Computed values

| formula | symmetry | system | functional | remark | result | expt. |
|---|---|---|---|---|---|---|
| ZrNbN2 | P-6m2, No. 187 | +0.5% biaxial strain in the (0001) plane | DFT (PBE) | - | density of states within about 0.2 eV of the Fermi level 0.400 states/eV per atom; mean Fermi velocity 4.205 10⁵ m/s | - |
| GeC | Cm, No. 8 | - | GFN1-xTB (tight binding) | - | density of states within about 0.2 eV of the Fermi level 0.049 states/eV per atom | - |
| Cd2STe | P3m1, No. 156 | +1.5% biaxial strain in the (0001) plane | PET-OMAD-S (machine-learned potential) | without LO-TO splitting | top optical phonon 252 cm-1 | - |
| TaRuCN | P3m1, No. 156 | - | r2SCAN meta-GGA | - | energy of formation -0.2 eV/atom | - |
| Ba2ZrTiO6 | Pmm2, No. 25 | +1% biaxial strain in the (010) plane | DFT (PBE) | - | volume 14 Å³/atom | - |
| Cu3Ge | P-6m2 | +0.75% biaxial strain in the (0001) plane | DFT (PBE) | doubtful | energy relative to the unstrained cell 0.786 meV/atom | - |
| Ti3HfCN3 | R3m, No. 160 | +4.5% biaxial strain in the (0001) plane | r2SCAN meta-GGA | - | volume 11 Å³/atom | - |
| Al2B4N3P3 | Cm, No. 8 | -2% biaxial strain in the (001) plane | PBE+D3(BJ) | - | longest distance from P to its first shell of neighbours 1.875 Å; strain normal to the (001) plane 0.628 % | - |
| antiperovskite Lu3InN | Pm-3m | - | SevenNet-l3i5 (machine-learned potential) | without LO-TO splitting | top optical phonon 322 cm-1 | - |
| Sr2InTaO6 | Fm-3m, No. 225 | - | DFT-LDA | - | calculated smallest direct gap 4.355 eV | Sr2InTaO6 (P21/c): band gap = 3.84 eV (powder, diffuse reflectance) |
| Mo3CrN4 | P2/m, No. 10 | +1% biaxial strain in the (001) plane | DFT (PBE) | doubtful | density of states within about 0.2 eV of the Fermi level 0.528 states/eV per atom; energy relative to the unstrained cell 3.921 meV/atom; mean in-plane stress, positive in tension 6.425 GPa | - |
| HfZrRu3N5 | Imm2, No. 44 | - | DFT (PBE) | - | density 9.808 g/cm³; mean distance to the nearest neighbour 2.106 Å; lattice constant a 3.257 Å; lattice constant b 4.275 Å; lattice constant c 15.63 Å; mean distance from the Ru site to its 6 nearest neighbours 2.244 Å | - |
| YAlO3 | R-3c, No. 167 | - | DFT (PBEsol) | - | volume 10 Å³/atom | YAlO3 (P63/mmc): volume = 12.34 Å³/atom (diffraction) |
| half-Heusler ErNiSb | - | - | DFT-LDA | - | energy of formation -0.8 eV/atom | - |
| CoFe | P-1, No. 2 | - | DFT (PBE) | - | density 8.368 g/cm³; mean distance to the nearest neighbour 2.447 Å | CoFe (wairauite, Pm-3m): density = 8.23 g/cm³ (calculated from X-ray cell) |
| VSe2 | P-3m1, No. 164 | - | TPSS | doubtful: it includes the strain energy of another functional's geometry | energy of formation -0.7 eV/atom | - |
| rock-salt PbTe | Fm-3m, No. 225 | +0.5% biaxial strain in the (001) plane | DFT (PBEsol) | - | calculated band gap 0.7 eV | unstrained PbTe (Fm-3m): band gap = 0.32 eV (298 K) |
| AlCu | P-1, No. 2 | +2% uniaxial strain along [001] | EAM (force field) | - | energy relative to the unstrained cell 3.146 meV/atom; uniaxial stress, positive in tension 3.558 GPa | - |
| MoSSe | - | isolated sheet, +1.2% biaxial strain in its plane | HSE06@PBE | - | ionization energy 5.7 eV | - |
| Ga4N3Sb | P3m1 | - | r2SCAN+rVV10 | - | density of states within about 0.2 eV of the Fermi level 0.126 states/eV per atom | - |
| In2PSb | P-4m2, No. 115 | - | PBE+D4 | - | energy of formation -0.1 eV/atom | - |
| CSiO4 | I41md | +1.2% uniaxial strain along [110] | DFT (PBEsol) | - | volume 10 Å³/atom | - |
| CaCdZnO3 | P3m1 | -1.5% biaxial strain in the (0001) plane | SevenNet-l3i5 (machine-learned potential) | - | energy relative to the unstrained cell 2.558 meV/atom; mean in-plane stress, positive in tension -1.768 GPa | - |
| ScInN2 | P4/mmm | -0.5% uniaxial strain along [110] | GW (G0W0@PBE) | - | calculated band gap 0.9 eV | - |